Simulation summary

Formula; Symmetry; Case; Method; Remark; Theoretical smallest direct gap [eV]; observed
monoclinic ordered Ge0.5Si0.5O2; C2; +1.5% uniaxial strain along [100]; HSE06@PBE; -; 6.285; -
tetragonal CaF2; P42/mnm; +3.6% biaxial strain in the (001) plane, other dimensions held; HSE06@PBE; -; 8.688; unstrained CaF2 (fluorite, Fm-3m): smallest direct gap 11.7 eV (single crystal, Γ15-Γ1 interband transition, above exciton peak, reflection spectra)
SnPtS4; P3m1; -; HSE06@PBE; -; 1.963; -
monoclinic AgSO3; P21/m; -; HSE06@PBE; -; 2.833; -
HfO2; P42/nmc; -; GW (G0W0 from PBE); -; 6.500; HfO2 (phase not stated): smallest direct gap 5.9 eV
tetragonal NaAl2NbO6; P4mm; -; DFT-LDA; doubtful: it relaxed to a cell whose proportions differ from the given one's by over 8%; 0.482; -
trigonal ordered Mg0.5Zn0.5O; P3m1; -; r2SCAN meta-GGA; -; 2.221; Mg0.5Zn0.5O (alloy, P63mc): band gap 4.5 eV (film)
orthorhombic BaSrZrTiO6; Pmm2; +4.5% biaxial strain in the (001) plane; rSCAN; -; 2.813; -
trigonal ZnSiN2; P3m1; +0.75% biaxial strain in the (0001) plane; HSE06@PBE; -; 2.164; -
diamond cubic Si; -; -; PBE+SOC; -; 2.519; smallest direct gap 3.5 eV (approximate value)
rhombohedral HfSiC2; R3m; -; r2SCAN0; -; 2.984; -
In2Al3As5; I-4m2; -; rVV10; -; 0.777; -
orthorhombic tridymite (SiO2); C2221; +3% biaxial strain in the (100) plane; GGA-PBE; -; 5.339; unstrained SiO2 (P42/mnm): optical gap 8.75 eV (single crystal, 290 K, optical absorption threshold)
trigonal AlBN2; P3m1; -; DFT-LDA; -; 5.200; -
cubic Ca3NCl3; Pm-3m; at 1 GPa; LAK; -; 1.772; -
BaSrF4; P4/mmm; -; HSE06@PBE; -; 8.858; -